DFT results

HSE06 gives HgGeSb2 (space group R-3m) an average DOS within approximately ±0.2 eV of the Fermi level of 0.432 states/eV per atom and a mean carrier speed at the Fermi energy of 10.85 10⁵ m/s.
rMS-RPBEl predicts that BaSrCa2Li (space group P4/mmm) has an average DOS within approximately ±0.2 eV of the Fermi level of 1.344 states/eV per atom.
GGA-PBEsol gives V5TaIr2 (space group P-4m2) an average DOS within approximately ±0.2 eV of the Fermi level of 0.675 states/eV per atom, a G_H of 127.9 GPa, an E_Hill of 329.1 GPa, an elastic modulus C11 of 488.2 GPa, an elastic modulus C12 of 144.2 GPa and an elastic modulus C13 of 145.1 GPa.
r2SCAN+SOC gives BaCaPd2Al4 (space group Amm2) an average DOS within approximately ±0.2 eV of the Fermi level of 0.365 states/eV per atom.
BEEF-vdW predicts that Nb5Pt3 (space group Cmmm) has an average DOS within approximately ±0.2 eV of the Fermi level of 0.796 states/eV per atom.
HSE06 gives SrNiZn2 (space group R3m) (keeping the SrNiCu2 lattice) an average DOS within approximately ±0.2 eV of the Fermi level of 0.410 states/eV per atom and a mean carrier speed at the Fermi energy of 7.123 10⁵ m/s.
optB86b-vdW gives Co4HfNbSi4 (space group Cmmm) (uniaxial [100] strain of +1.6%) an average DOS within approximately ±0.2 eV of the Fermi level of 0.518 states/eV per atom.
revTPSS gives Y6Al2N (space group Fm-3m) (remark: doubtful: the average over energy may be far from the value at the Fermi level itself, and can even change the other way) an average DOS within approximately ±0.2 eV of the Fermi level of 0.753 states/eV per atom.
rSCAN predicts that Nb2PtAu (space group P4/mmm) (keeping the Nb2PtNi lattice) (remark: doubtful) has an average DOS within approximately ±0.2 eV of the Fermi level of 0.545 states/eV per atom and a mean carrier speed at the Fermi energy of 5.325 10⁵ m/s.
rVV10 predicts that TaWSe2Te2 (space group P3m1) has an average DOS within approximately ±0.2 eV of the Fermi level of 0.536 states/eV per atom.
BEEF-vdW predicts that WGa3 (space group Pmm2) has an average DOS within approximately ±0.2 eV of the Fermi level of 0.386 states/eV per atom and a mean carrier speed at the Fermi energy of 5.244 10⁵ m/s.
HLE17 predicts that CoMo (space group Pm-3m) (remark: not the ground state) has an average DOS within approximately ±0.2 eV of the Fermi level of 0.801 states/eV per atom, a spin polarization ratio near the Fermi energy of 24.60 % and a maximum atom-resolved spin moment of 1.659 μB.
LAK predicts that HgCu (space group P-6m2) has an average DOS within approximately ±0.2 eV of the Fermi level of 0.326 states/eV per atom.
GGA-PBEsol predicts that VW2CN2 (space group Amm2) has an average DOS within approximately ±0.2 eV of the Fermi level of 0.346 states/eV per atom, a G_H of 250.6 GPa, an E_Hill of 616.8 GPa, an intraband plasma frequency ω_p (isotropic average) of 4.377 eV, a direction-averaged resistivity scaling figure of merit (ρ_0λ) of 11.94 10⁻¹⁶ Ω m² and a polycrystalline Poisson's ratio ν (Hill average) of 0.231.
Experiment gives PrMnSi (Pmmn) an ordered moment of 2.86 μB (for Mn, 2 K, neutron powder diffraction). EV93 predicts that PrMnSi (space group P4/nmm) has an average DOS within approximately ±0.2 eV of the Fermi level of 1.337 states/eV per atom, a spin polarization ratio near the Fermi energy of 60.27 % and a maximum atom-resolved spin moment of 2.017 μB.
vdW-DF2 gives K2ZnSnSeTe3 (space group Cm) an average DOS within approximately ±0.2 eV of the Fermi level of 0.294 states/eV per atom.
LAK gives Ta2TiN3 (space group Amm2) an average DOS within approximately ±0.2 eV of the Fermi level of 0.500 states/eV per atom.
optB88-vdW gives hcp hafnium (space group P6_3/mmc) (+1% biaxial (10-10) strain at constant perpendicular cell length) an average DOS within approximately ±0.2 eV of the Fermi level of 0.838 states/eV per atom, a mean carrier speed at the Fermi energy of 3.832 10⁵ m/s, a ΔE vs. the undeformed cell of 3.618 meV/atom and an average in-plane normal stress (+ tensile, − compressive) of 2.626 GPa.
GGA-PBEsol gives BaSi (barium monosilicide) (space group Imma) an average DOS within approximately ±0.2 eV of the Fermi level of 0.388 states/eV per atom, a mean carrier speed at the Fermi energy of 4.998 10⁵ m/s, an intraband plasma frequency ω_p (isotropic average) of 3.232 eV and a direction-averaged resistivity scaling figure of merit (ρ_0λ) of 28.12 10⁻¹⁶ Ω m².
HSE06 gives HfZrCO (space group P4/mmm) an average DOS within approximately ±0.2 eV of the Fermi level of 0.282 states/eV per atom and a mean carrier speed at the Fermi energy of 9.439 10⁵ m/s.
GGA-PBEsol gives CaNbP (space group P4/nmm) an average DOS within approximately ±0.2 eV of the Fermi level of 0.783 states/eV per atom, an elastic modulus C11 of 113.6 GPa, an elastic modulus C12 of 115.3 GPa, an elastic modulus C13 of 47.34 GPa, an elastic modulus C33 of 83.96 GPa and an elastic modulus C44 of 55.79 GPa.
GGA-PBEsol gives Ni6AlAs (space group P4/mmm) an average DOS within approximately ±0.2 eV of the Fermi level of 0.680 states/eV per atom, a G_H of 94.15 GPa, an E_Hill of 245.8 GPa, an elastic modulus C11 of 297.6 GPa, an elastic modulus C12 of 171.7 GPa and an elastic modulus C13 of 165.0 GPa.
rVV10 predicts that VSe2 (vanadium diselenide) (space group R3m) has an average DOS within approximately ±0.2 eV of the Fermi level of 0.376 states/eV per atom, a mean carrier speed at the Fermi energy of 1.502 10⁵ m/s, a spin polarization ratio near the Fermi energy of -60.85 % and a maximum atom-resolved spin moment of 0.930 μB.
r²SCAN predicts that Al3W2Mo (space group P2/m) has an average DOS within approximately ±0.2 eV of the Fermi level of 0.534 states/eV per atom.
r²SCAN gives Ni2AlSi (space group Fm-3m) an average DOS within approximately ±0.2 eV of the Fermi level of 0.276 states/eV per atom and a mean carrier speed at the Fermi energy of 8.412 10⁵ m/s.
HSE06 gives Sr2CuAl (space group R3m) an average DOS within approximately ±0.2 eV of the Fermi level of 0.734 states/eV per atom and a mean carrier speed at the Fermi energy of 4.010 10⁵ m/s.
r2SCAN+rVV10 predicts that Mg2CdNi3Zn2 (space group Immm) has an average DOS within approximately ±0.2 eV of the Fermi level of 0.308 states/eV per atom.
r²SCAN predicts that RuNi2Ag (space group R-3m) (keeping the CoNi2Ag lattice) has an average DOS within approximately ±0.2 eV of the Fermi level of 0.997 states/eV per atom.
r²SCAN gives CuAl2-type Ta2Ni (+3% biaxial (001) strain at constant perpendicular cell length) an average DOS within approximately ±0.2 eV of the Fermi level of 0.883 states/eV per atom, a ΔE vs. the undeformed cell of 44.60 meV/atom and an average in-plane normal stress (+ tensile, − compressive) of 14.39 GPa.
As measured, unstrained Fe3Sn (D0_19, P63/mmc) has an ordered moment of 2.27 μB (for Fe, 77 K). HSE12 predicts that D019 Fe3Sn (space group P63/mmc) (+1% uniaxial strain along [1-100]) has an average DOS within approximately ±0.2 eV of the Fermi level of 0.267 states/eV per atom, a spin polarization ratio near the Fermi energy of -18.23 % and a maximum atom-resolved spin moment of 3.171 μB.
PBEsol+SOC predicts that WIrCuAl3 (space group P2/m) has an average DOS within approximately ±0.2 eV of the Fermi level of 0.534 states/eV per atom.
r²SCAN predicts that Ta3NbAsN3 (space group Cm) has an average DOS within approximately ±0.2 eV of the Fermi level of 0.057 states/eV per atom.